Simulation summary

[r2SCAN+rVV10, quasi-harmonic to first order] KAsTeO6 [P312]: mean linear thermal expansion at 300 K by r2SCAN = 11.0 10⁻⁶/K, mean Grüneisen parameter at 300 K by r2SCAN = 0.80, thermal pressure coefficient at 300 K by r2SCAN = 1.64 MPa/K, thermal expansion along a at 300 K by r2SCAN = 4.2 10⁻⁶/K, thermal expansion along b at 300 K by r2SCAN = 4.2 10⁻⁶/K, thermal expansion along c at 300 K by r2SCAN = 24.5 10⁻⁶/K
[DFT (r2SCAN)] MnCuP [R-3m]: net magnetic moment = 0.00 μB per atom
[DFT (r2SCAN)] Na5LiB6O12 [C2], (001)-oriented surface: surface energy = 0.59 J/m²
[DFT (r2SCAN)] TiFe4Si3 [P4/mmm]: bulk modulus = 264 GPa
[r2SCAN+DMFT at 600 K with a fixed double counting] Fe2TiGa [I4/mmm], double counting: fixed, bands: r2scan, kelvin: 600: magnetic ions' share of the states at the poorer edge of the gap by DMFT, taken as 0 if there is no gap or a wide band sets it = 0.00 %
[r2SCAN+rVV10] Y2Rh3AuHg2 [Pmmm], (112)-oriented surface: work function = 4.29 eV
[r2SCAN+rVV10] Sr2Hf2S7 [C2/m], (20-1)-oriented surface (remark: perhaps lowered by a distortion): surface energy = 0.55 J/m²
[r2SCAN+U] CaFe4V2O12 [P63/mmc]: density = 3.93 g/cm³, energy above competing phases = 76 meV/atom
[r2SCAN+U] Al3MoO6 [R3]: net magnetic moment = 0.00 μB per atom
[r2SCAN+rVV10] Zn11Sn3Ge4Sb2Te10 [I-4m2]: formation energy = -0.35 eV per atom
[DFT (r2SCAN)] FeCu [P4/mmm]: largest atomic moment = 2.94 μB, magnetisation = 1.43 T, size of the spin polarisation at Fermi level = 53 %, lead of parallel spins over the best other order = 74 meV per magnetic atom [measured: Fe0.5Cu0.5 (alloy, Fm-3m): ordered moment 2.35 μB (for Fe, low-temperature saturation magnetization); FeCu (alloy, Fm-3m): saturation moment per atom 1.162 μB (0 K, saturation magnetization)]
[DFT (r2SCAN)] CdFe2Te4 [Pmn2_1]: bulk modulus = 25 GPa
[r2SCAN+U] Cu3MgCo8O16 [C222]: volume = 9.3 Å³ per atom
[DFT (r2SCAN)] CoNb2N3 [P-62m]: shear modulus = 124 GPa, Young's modulus = 323 GPa
[DFT (r2SCAN)] YAuRu2O6 [Aea2]: volume = 12.6 Å³ per atom
[DFT (r2SCAN)] Cu2NiAlSe4 [I-4]: bulk modulus = 73 GPa